DFT results

crystal; space group; case; method; remark; calculated direct gap E_g,dir [eV]; experiment
RuSi; F-43m, cubic; -; HSE06@PBE; -; 0.401; RuSi (P213): band gap 0.31 eV (activated resistivity)
ReO3-type WO3; -; (001) biaxial strain, ε = +1%; HSE06@PBE; -; 3.177; unstrained WO3 (P21/c): smallest direct gap 3.5 eV (direct optical gap, photoelectrochemical)
Al4TeSe2S; P3m1, trigonal; -; GW (G₀W₀@PBEsol); -; 2.278; -
NaLaHf2O6; P4/mmm, tetragonal; -; HSE06; -; 5.296; -
GaN; -; ε_[11-20] = +1.5%, uniaxial; PBEsol; -; 1.794; unstrained GaN (wurtzite, P63mc): band gap 3.39 eV (298 K)
Ga3AlAs3P; Amm2, orthorhombic; -; r2SCAN+D4; -; 1.453; -
Ga2AlSb3; I-4m2, tetragonal; -; GW (G₀W₀@PBE); -; 0.768; -
Y4MgZnTe8; F-43m; at 0.5 GPa; PBEsol; doubtful: the gap is so narrow that the bands may be crossed or inverted; 0.017; -
InGa2AlO6; R3; +1% biaxial strain in the (0001) plane; PBE0@PBE; -; 4.631; -
BaSrHfZrO6; P4/nmm; -; r2SCAN0; -; 6.111; -
ordered Zr0.5Ti0.5Cl4; P2, monoclinic; (001) biaxial strain, ε = +1.5%; HSE06; -; 3.774; -
MgAl2O4; R3m, rhombohedral; (0001) biaxial strain, ε = -1%; HSE06@PBE; -; 6.290; -
Ba2HfPbO6; P4/mmm, tetragonal; -; PBEsol; -; 0.787; -
BiTeI; P63mc, hexagonal; -; LDA; -; 1.193; BiTeI (P-3m1): band gap 0.38 eV
Al2SeS; -; sheet, +6% biaxial strain in its plane; r2SCAN+D4; -; 2.163; -
GaS; P63mc, hexagonal; -; HSE06; -; 2.656; GaS (P63/mmc): smallest direct gap 2.8 eV (298 K, approximate one-photon absorption edge)